Simulation summary

Crystal  Space group  Case  Method  Remark  Result  experimental value
FeCoC  P2_12_12, no. 18  superlattice with a 2 + 2 repeat  HSEsol  doubtful: the cell isn't fully relaxed  V/N 9.2 Å^3/atom  -
ZnPbBi2  P4/mmm  -  r²SCAN  doubtful: it includes the strain energy of another functional's geometry  formation energy per atom 0.22 eV/atom  -
YGaSiGe  P4/mmm, no. 123  superlattice with a 1 + 1 repeat  r2SCAN+rVV10  doubtful: it includes the strain energy of another functional's geometry  formation energy per atom -0.39 eV/atom  -
Sr2Pd4ZnGe3  P-4m2  -  HSE03  -  V/N 19.9 Å^3/atom  -
ScNi4Au  F-43m, no. 216  -  PBEsol  -  formation energy per atom -0.42 eV/atom  -
Ge2HfZrO6  Pc, no. 7  superlattice with a 2 + 2 repeat  SevenNet-l3i5 (machine-learned potential)  -  G_VRH 35.71 GPa; aggregate Young's modulus Y (VRH) 96.07 GPa; polycrystalline Poisson's ratio ν (Hill average) 0.345; longitudinal sound velocity vl (polycrystalline) 5.133 km s⁻¹; transverse wave speed cT in a polycrystalline solid 2.495 km s⁻¹; Debye temperature from elastic wave velocities 340.0 K  -
Ba2HgSn  P4/mmm, no. 123  -  AM05  doubtful: it includes the strain energy of another functional's geometry  formation energy per atom -0.59 eV/atom  -
Cu3Sn  P6_3/mmc, no. 194  -  PBEsol+D3  -  electronic DOS in a window of about ±0.4 eV centered on the Fermi energy 0.283 states/eV per atom  -
Rb2SrCaAs2  P-4m2  -  BEEF-vdW  -  c33 31.27 GPa; c44 5.44 GPa; polycrystalline Poisson's ratio ν (Hill average) 0.288; longitudinal sound velocity vl (polycrystalline) 3.128 km s⁻¹; transverse wave speed cT in a polycrystalline solid 1.707 km s⁻¹; Debye temperature from elastic wave velocities 167.4 K  -
MgTaPtAu  P4/mmm, no. 123  superlattice with a 2 + 2 repeat  MACE-MPA-0 (machine-learned potential)  -  B0 138 GPa  -
Ta2Rh2Cu2Ni3Pt3  R3m, no. 160  superlattice with a 1 + 1 repeat  r²SCAN  -  crystal density 14.52 g/cm3; average nearest-neighbour interatomic distance 2.452 angstrom; unit cell dimension a 5.028 angstrom; lattice constant c 22.82 angstrom; average distance d_avg from Ni to the 6 nearest atoms 2.444 angstrom; average distance d_avg from Pt to the 6 nearest atoms 2.504 angstrom  -
ZnSnGePAs  P1, no. 1  -  r²SCAN  -  unit cell dimension a 3.950 angstrom; lattice parameter b 4.811 angstrom; lattice constant c 6.256 angstrom; crystal density 5.484 g/cm3; average nearest-neighbour interatomic distance 2.453 angstrom; average distance d_avg from As to the 4 nearest atoms 2.574 angstrom  -
YSc2Pd3  P4/mmm, no. 123  -  r2SCAN-L  -  V/N 19.2 Å^3/atom  -
mercuric cyanamide  R-3m, no. 166  -  PBEsol  doubtful  relative permittivity εr (electronic contribution, averaged over directions) 6.841; directionally averaged long-wavelength refractive index 2.615  -
Zr4C3S  Cmmm, no. 65  -  mBEEF  doubtful: it includes the strain energy of another functional's geometry  formation energy per atom -1.12 eV/atom  -
neptunyl(VI) fluoride  -  freestanding sheet  BEEF-vdW  -  formation energy per atom -3.05 eV/atom  -
YNi2SiGe  Pma2, no. 28  superlattice with a 2 + 2 repeat  PBEsol  -  V/N 15.0 Å^3/atom  -
AlB2-type vanadium diboride  P6/mmm, no. 191  -  PBEsol  -  V/N 7.7 Å^3/atom  volume = 7.82 Å³/atom (diffraction)
Os4Al  I4/m, no. 87  -  r2SCAN+rVV10  -  electronic DOS in a window of about ±0.4 eV centered on the Fermi energy 0.912 states/eV per atom  -
niobium(II) sulfide  P-6m2, no. 187  -  r²SCAN  -  unit cell dimension a 3.297 angstrom; lattice constant c 3.313 angstrom; crystal density 6.655 g/cm3; average nearest-neighbour interatomic distance 2.523 angstrom; average distance d_avg from S to the 6 nearest atoms 2.523 angstrom  a = 3.32, c = 3.23 Å (WC type, S-poor, in equilibrium with Nb, X-ray powder diffraction)
indium(II) sulfide  Fm-3m, no. 225  -  MACE-MPA-0 (machine-learned potential)  -  V/N 22.6 Å^3/atom  InS (Pnnm): volume = 23.29 Å³/atom (diffraction)
RhSnPb  Pba2  2 + 2 superlattice  PBEsol  -  formation energy per atom -0.26 eV/atom  -
MnVRh2  P4/mmm  2 + 2 superlattice  HSE06  not the ground state  theoretical band gap 0.00 eV  -
Cs2Cd2SbBi  P4mm  -  OFR2  doubtful: it includes the strain energy of another functional's geometry  formation energy per atom -0.43 eV/atom  -